AlMn8Si7N16 (I-4)
functional: r2SCAN
ΔE_f: -1.0 eV per atom

V2Ta2C3 (C2/m), dilute Cu solute
functional: r2SCAN
enthalpy of solution of Cu: 2.36 eV
solution energy of Cu at the solubility limit: 2.36 eV
Cu-induced volume change per dopant atom: 0.9 Å^3
ΔH_sol(saturation) − ΔH_sol(elemental reference): 0.00 eV

Zr2Si3 (Pmmn), (112) facet
functional: PBEsol
γ_surf: 1.8 J/m2

Bi8S3 (R-3m)
functional: HSE06 with spin-orbit coupling
calculated energy band gap: 0.0 eV

ScY3O6 (Ia-3)
functional: HSE06
net magnetization: 0.0 Bohr magnetons per atom

FeLiO2 (Fd-3m)
functional: r2SCAN+U
mass per unit volume: 4.31 g/cc
formation energy with respect to competing phases: 28 meV/atom
lab value: FeLiO2 (cubic, Fm-3m): density 4.368 g/cm³ (single crystal)

AgBa2Si3 (Fddd)
functional: r2SCAN
B_0: 55 GPa

UW9O30 (P2/c)
functional: HSE06
cell volume per atom: 14 A^3/atom

Hf2SrN3 (C2/m)
functional: r2SCAN
mass per unit volume: 10.16 g/cc
formation energy with respect to competing phases: 104 meV/atom
crystal binding energy relative to isolated atoms: 6.43 eV per atom
DOS at the Fermi level: 0.19 per eV per atom

Ag16Cu8SbO4(PO4)7 (P1)
functional: r2SCAN
B_0: 76 GPa

Nb3Sc6C8 (P-31m), He interstitial (He_i)
functional: LDA
binding energy (BE) of one additional He atom: -0.45 eV
ΔV on adding one He atom: 1.6 Å^3
change in the cell's net magnetic moment due to a single helium interstitial: 0.00 μ_B

ReCuAgCl6 (R3)
functional: HSE06
calculated smallest direct gap: 2.46 eV
calculated SOC-corrected band gap: 2.24 eV

In3CdGeN5 (C2221), start: HSE06
functional: G0W0 from HSE06
lowest direct QP gap from one-shot GW starting from HSE06: 1.23 eV
G0W0 offset of the lowest direct gap above the band gap (HSE06 starting point): 0.00 eV

SbO5As (P212121)
functional: r2SCAN+rVV10
cell volume per atom: 14 A^3/atom
lab value: volume 14.04 Å³/atom (diffraction)

Sn9HgSe18 (R3m)
functional: r2SCAN+rVV10
mass per unit volume: 5.85 g/cc
crystal binding energy relative to isolated atoms: 3.27 eV per atom

ThCa2O3 (P63/mmc)
functional: r2SCAN
cell volume per atom: 15 A^3/atom